## chalcopyrite silver indium ditelluride, Sb-for-In substitution (Sb_In), 1/10 substitution
HSE06 hybrid DFT results
remark: doubtful
calculated maximum gap around the Fermi energy: 0.898 eV
calculated energy of the lowest unoccupied state relative to the highest occupied state: 0.898 eV
measured: undoped AgInTe2 (I-42d): band gap 0.96 eV

## rhombohedral Ba₂BiTaO₆ (space group No. 148), C-for-O substitution (C_O), 1/18 substitution
DFT (PBEsol) results
remark: doubtful
calculated maximum gap around the Fermi energy: 0.749 eV
measured: Ba2BiTaO6 (R-3): band gap 3.2 eV (film, 40 nm, optical absorption)